[DFT (r2SCAN)] rutile GeO2 (space group No. 136): isotropic modulus of rigidity = 147 GPa, E (polycrystalline average) = 370 GPa, polycrystalline Poisson's ratio ν = 0.254, elastic constant C11 = 325 GPa, elastic constant C12 = 187 GPa, elastic constant C13 = 178 GPa [experiment: shear modulus = 150 GPa (tetragonal), Young's modulus = 378 GPa (tetragonal), Poisson's ratio = 0.256 (rutile, 293 K, Hill average of single-crystal elastic constants, ultrasonic pulse), C11 = 337.2 GPa (single crystal, ultrasonics), C12 = 188.2 GPa (single crystal, ultrasonics), C13 = 187.4 GPa (rutile structure, 298 K)]
[revPBE+D3] CuMnO2 (space group C2/m): isotropic modulus of rigidity = 39.0 GPa, E (polycrystalline average) = 105 GPa, polycrystalline Poisson's ratio ν = 0.349, elastic constant C11 = 116 GPa, elastic constant C12 = 52.7 GPa, elastic constant C13 = 83.4 GPa
[SCAN] alpha-As2Te3: isotropic modulus of rigidity = 15.1 GPa, E (polycrystalline average) = 36.3 GPa, polycrystalline Poisson's ratio ν = 0.206, elastic constant C11 = 26.7 GPa, elastic constant C12 = 6.4 GPa, elastic constant C13 = 5.8 GPa
[DFT-PBE] pyrochlore Yb2Ti2O7: isotropic modulus of rigidity = 92.5 GPa, E (polycrystalline average) = 235 GPa, polycrystalline Poisson's ratio ν = 0.273, elastic constant C11 = 310 GPa, elastic constant C12 = 104 GPa, elastic constant C13 = 104 GPa